At the PET-OMAD-S+D3(BJ) (machine-learned potential) level, gray antimony (Sb) shows a volume per atom of 28.0 Å^3/atom. In experiments on it, the volume is 29.96 Å³/atom (4 K, diffraction).